Computed values

Q: What does r²SCAN+rVV10 give for triclinic Cu₂Ge₂MoTe₅ [P1̄, no. 2]?
A: The cell volume per atom is 25 Å3/atom.

Task: estimate the r2SCAN result for cubic caesium hexafluorophosphate [F4̄3m, no. 216].
Answer: cell volume per atom 22 Å3/atom

Task: estimate the r2SCAN result for trigonal Ta₅Ge [P3̄, no. 147].
Answer: cell volume per atom 17 Å3/atom

Q: What does r²SCAN+rVV10 give for cubic rubidium silicofluoride [Fm3̄m, no. 225]?
A: The cell volume per atom is 16 Å3/atom.

Task: estimate the r²SCAN+U result for tetragonal Cu₂ZnO₄ [I4₁/a, no. 88].
Answer: cell volume per atom 10 Å3/atom

Q: What does r2SCAN give for orthorhombic SrSn₂Se₅ [Cmcm, no. 63]?
A: The cell volume per atom is 27 Å3/atom.

Task: estimate the r²SCAN+rVV10 result for monoclinic Re₂RuZn₂P₃ [Pm, no. 6].
Answer: cell volume per atom 14 Å3/atom

Task: estimate the r²SCANh result for orthorhombic niobyl phosphate [C222₁, no. 20].
Answer: cell volume per atom 11 Å3/atom
In the lab, NbPO5 (P4/n) shows a volume of 11.97 Å³/atom (diffraction).

Task: estimate the r²SCAN+U result for triclinic Fe₃₂O₃₅ [P1, no. 1].
Answer: cell volume per atom 10 Å3/atom

Q: What does r²SCAN+rVV10 give for orthorhombic Er(OH)Se [Pnma, no. 62]?
A: The cell volume per atom is 14 Å3/atom.

Task: estimate the r²SCAN+rVV10 result for monoclinic SrY₂Te₄ [C2/m, no. 12].
Answer: cell volume per atom 36 Å3/atom

Task: estimate the r²SCAN+rVV10 result for trigonal AuSb₄P₅ [P3̄m1, no. 164].
Answer: cell volume per atom 21 Å3/atom

Q: What does r²SCAN+U give for monoclinic La₂VO₅ [P2₁/c, no. 14]?
A: The cell volume per atom is 15 Å3/atom.

Task: estimate the r²SCAN+rVV10 result for monoclinic AuSnBO₄ [P2₁/c, no. 14].
Answer: cell volume per atom 11 Å3/atom

Q: What does r2SCAN give for Ba6AuScHf2Ti2O18 [I4/mmm]?
A: The cell volume per atom is 14 Å3/atom.

Task: estimate the r2SCAN result for tetragonal Zr₄MnBi₂ [I4/mcm, no. 140].
Answer: cell volume per atom 24 Å3/atom

Q: What does r²SCAN+rVV10 give for monoclinic Mg₅SiP₂ [C2/m, no. 12]?
A: The cell volume per atom is 22 Å3/atom.

Q: What does r²SCAN+rVV10 give for LaBi2ScO6 [P-1]?
A: The cell volume per atom is 16 Å3/atom.

Task: estimate the r2SCAN result for monoclinic Lu₂Zn₂O₅ [C2/m, no. 12].
Answer: cell volume per atom 13 Å3/atom

Q: What does r²SCAN+rVV10 give for triclinic Ca₄GeSi₄O₁₄·5H₂O [P1, no. 1]?
A: The cell volume per atom is 10 Å3/atom.

Task: estimate the r2SCAN result for rhombohedral TiAsPSe₆ [R3, no. 146].
Answer: cell volume per atom 29 Å3/atom

Q: What does r2SCAN give for triclinic GaNbWO₆ [P1̄, no. 2]?
A: The cell volume per atom is 11 Å3/atom.

Task: estimate the r2SCAN result for tetragonal TiRu₂ [I4/mmm, no. 139].
Answer: cell volume per atom 14 Å3/atom

Q: What does r2SCAN give for hexagonal NbMn₄Rh₃ [P6̄m2, no. 187]?
A: The cell volume per atom is 14 Å3/atom.

Q: What does r2SCAN give for MgPtTe2 [C2/m] (no spin)?
A: The cell volume per atom is 26 Å3/atom.

Q: What does r2SCAN give for orthorhombic MgBeO₂ [Cmc2₁, no. 36]?
A: The cell volume per atom is 8 Å3/atom.

Q: What does r2SCAN give for orthorhombic SrLa₃SbSe₄ [Cmc2₁, no. 36]?
A: The cell volume per atom is 33 Å3/atom.

Q: What does r²SCAN+rVV10 give for monoclinic NiBTe₃ [C2/m, no. 12]?
A: The cell volume per atom is 22 Å3/atom.

Task: estimate the r2SCAN result for CrS [P63/mmc].
Answer: cell volume per atom 16 Å3/atom

Q: What does r²SCAN+rVV10 give for orthorhombic Ni₂Bi [Cmcm, no. 63]?
A: The cell volume per atom is 18 Å3/atom.

Task: estimate the r2SCAN result for cubic Ti₂MoAl [Fm3̄m, no. 225].
Answer: cell volume per atom 16 Å3/atom

Q: What does r²SCAN+rVV10 give for triclinic LaGeNbSe₅ [P1, no. 1]?
A: The cell volume per atom is 26 Å3/atom.